Simulation summary

We ran HISS on a (110)-oriented film of Zr₃Te (approximately 10 Å thick, with S on the outermost Te sites) and found that its computed band gap is 0.00 eV.
When NbMn4P2 (space group P42/mnm) is calculated with HISS, the computed band gap is 0.00 eV.
We ran HSE06 on WIr₃Co₂(110) (space group C2/m, #12) (10.1 Å slab) and found that its computed band gap is 0.00 eV.
We ran HSE06 on Rb₂PdH₂(001) (space group I4/mmm, #139) (6.3 Å slab) (remark: doubtful) and found that its computed band gap is 1.58 eV.
When Co₅Si(110) (space group P4/mmm, #123) (7.3 Å slab) is calculated with HISS, the computed band gap is 0.00 eV.
We ran AM05 on VIr3 (space group P63/mmc) and found that its computed band gap is 0.00 eV.
When CoNiGe(10-10) (space group P-62m, #189) (11.4 Å slab) is calculated with PBEsol+DMFT, the computed band gap is 0.00 eV.
We ran SCAN+rVV10 on the (100) surface of MoNi5 (space group Cmmm) (3.6 Å film) and found that its computed band gap is 0.00 eV.
When Sr5Pb3O8 (space group Imm2) is calculated with GW (G₀W₀@PBEsol), the computed band gap is 2.14 eV.
We ran optB88-vdW on the (10-10) surface of Sc2RhGa3 (space group P63/mmc) (4.5 Å film) and found that its computed band gap is 0.00 eV.
Experiment gives WS1.4Se0.6 (alloy, P63/mmc) an optical gap of 1.81 eV (1 layer, micro-photoluminescence peak). When a sheet of W5S7Se3 (space group Cm) (2 layers) is calculated with LDA, the computed band gap is 1.32 eV.
When YCo₄Sn₆ (space group I-42m, #121) is calculated with HSE06, the computed band gap is 0.00 eV.